r²SCAN+rVV10 predicts that N2S3O [Cc] has a net magnetic moment of 0.00 μB/atom.
r²SCAN predicts that the (021) surface of MnPdSb6 [C2/m] has a work function of 4.49 eV.
HSE gives O8Sn3Sr2 [P6_3mc] a calculated band gap of 3.65 eV.
r²SCAN predicts that Ta8B11 [Imm2] has a net magnetic moment of 0.00 μB/atom.
r²SCAN predicts that CuHf2Si4 (151) [Cmcm] has a surface energy of 1.86 J/m2.
HSE06 with spin-orbit coupling where it matters, at 300 K gives chalcopyrite GeP2Zn a density-of-states mass of the electrons in HSE06 of 1.00 mₑ.
r²SCAN predicts that Sr(NO3)2 [Pa-3] has a calculated band gap of 4.40 eV.
Experiment gives Bi12O20Ti (I23) a volume of 16.09 Å³/atom (293 K, diffraction). r²SCAN+rVV10 gives sillenite Bi12O20Ti a volume of 15.8 Å³/atom.
r²SCAN gives ScNbSi [P4/nmm] a formation energy of -0.69 eV/atom.
r²SCAN, Reuss's bound at 300 K gives Cu13Pd3 [Amm2] a Reuss bulk modulus at 300 K by r2SCAN of 156.3 GPa.
r²SCAN predicts that Ir2Li6Zn [P-3m1] has a formation energy of -0.02 eV/atom.
r²SCAN predicts that the (112) surface of DyTaN2 [Pnma] has a surface energy of 1.74 J/m2.
a learned potential, harmonic, on a structure that the potential relaxed and DFT didn't predicts that In2RbSn2 [I4/mmm] has a lowest optical phonon at Γ (negative if imaginary) by a learned potential of 42 cm⁻¹, a highest phonon at Γ without the LO shift by a learned potential of 164 cm⁻¹, a lowest phonon among the waves that double the cell (negative if imaginary) by a learned potential of 32 cm⁻¹, a most imaginary phonon (negative, or 0 if there is none) by a learned potential of 0 cm⁻¹, a top of the phonon spectrum by a learned potential of 169 cm⁻¹ and a mean phonon frequency by a learned potential of 88 cm⁻¹.
r²SCAN predicts that AlHf3O (130) [Cmcm] has a work function of 3.95 eV.
r²SCAN predicts that Lu3S4 [I4/mmm] has a shear modulus of 57 GPa and a Young's modulus of 140 GPa.
r²SCAN gives beta-SiZr [Cmcm] a shear modulus of 99 GPa and a Young's modulus of 243 GPa.